First-principles data

[rSCAN] TlCuO [Cmcm], on the lattice of CsCuO: computed minimum direct band gap = 0.948 eV
[LDA] RuCu₃ [C2/m]: density of electronic states g(E) within roughly 0.2 eV on either side of the Fermi level = 0.534 states/eV per atom, mean magnitude of the group velocity on the Fermi surface = 4.083 10⁵ m/s
[GGA-PBE] TaNbO₅ [Pmn2₁], uniaxial strain ∥ [001]: +2%: cell length a = 3.821 Å, lattice parameter b = 3.936 Å, unit-cell parameter c = 13.32 Å, crystal density = 5.864 g/cm³, average distance from each atom to its closest neighbor = 1.891 Å, shortest bond length from O to its first coordination sphere = 1.802 Å
[PW91+SOC] rock-salt HfN [Fm3̄m]: computed energy band gap = 0.00 eV; vs measured: band gap 0 eV (a metal, no gap)
[MACE-MPA-0 (machine-learned potential)] Ag₃Cu₃Sn₂ [P6̄m2], uniaxial strain ∥ [11̄00]: -2.4%: cell volume per atom = 17.0 Å³/atom
[GGA-PBEsol] MgZn₂O₃ [Imm2] (remark: doubtful): directional harmonic mean hole mass ⟨1/mh*⟩⁻¹ = 0.660 m_e
[GGA-PBEsol] Sr₂BiNbO₆ [Amm2] (remark: doubtful: it includes the strain energy of another functional's geometry): formation enthalpy = -2.46 eV per atom
[r²SCAN] Sc₂O₂Te [I4/mmm]: formation enthalpy = -3.03 eV per atom
[r²SCAN] HfNbS₄, 2D sheet, in-plane strain: +1%, biaxial: density of electronic states g(E) within roughly 0.2 eV on either side of the Fermi level = 0.398 states/eV per atom
[r²SCAN] InGa2As3 [Imm2], at 0.5 GPa: cell volume per atom = 24.4 Å³/atom
[AM05] rock-salt AlN: computed energy band gap = 4.60 eV; vs measured: AlN (phase not stated): band gap 6.2 eV (extrapolated to 0 K, Varshni fit)
[LDA] SiIn [Fm-3m]: cell volume per atom = 20.9 Å³/atom
[r²SCAN] CoIr₃Ni₂Si₃ [I4̄m2]: magnetic moment per atom = 0.32 Bohr magnetons per atom
[MACE-MPA-0 (machine-learned potential)] PdCu₃InBi [P6̄m2], P = 2 GPa: cell volume per atom = 17.1 Å³/atom
[PET-OMat-S (machine-learned potential)] Ti4Al2CN [P-3m1], +0.75% biaxial strain in the (0001) plane: cell volume per atom = 13.8 Å³/atom
[GGA-PBE] SnC7 [P-43m]: directional harmonic mean hole mass ⟨1/mh*⟩⁻¹ = 0.371 m_e, Voigt–Reuss–Hill shear modulus = 193.3 GPa, E_VRH = 466.4 GPa, stiffness matrix element C11 = 501.6 GPa, stiffness matrix element C12 = 146.0 GPa
[GGA-PBE] HfTa₂C₃ [P2/m]: computed energy band gap = 0.00 eV
[GGA-PBEsol] LaB₁₂Pb [P4/mmm], -2% biaxial strain parallel to (001): cell length a = 4.077 Å, unit-cell parameter c = 8.368 Å, crystal density = 5.681 g/cm³, average distance from each atom to its closest neighbor = 1.842 Å, shortest bond length from La to its first coordination sphere = 3.000 Å, longest La–X distance (X = first-shell neighbor) = 3.018 Å
[LDA] TlI, sheet, +1.5% biaxial strain in its plane: valence band maximum below the vacuum level = 5.31 eV
[GGA-PBE] Ca₄AlGa₃Si₄H₄ [P3m1] (remark: doubtful: it includes the strain energy of another functional's geometry): formation enthalpy = -0.38 eV per atom
[GGA-PBEsol] InAlGa2As2Bi2 [Pm], +3.6% shear strain between [001] and [010]: total energy per atom referenced to zero strain = 2.707 meV/atom, shear stress component = 0.850 GPa
[r²SCAN] tetragonal YOCl, +1.12% shear deformation between [001] and [100]: εs = 16.2
[GGA-PBE] MgZnF₄ [I4₁/amd] (remark: doubtful): directional harmonic mean hole mass ⟨1/mh*⟩⁻¹ = 2.430 m_e
[GGA-PBEsol] HfTaSi₂ [P4/mmm]: cell volume per atom = 17.5 Å³/atom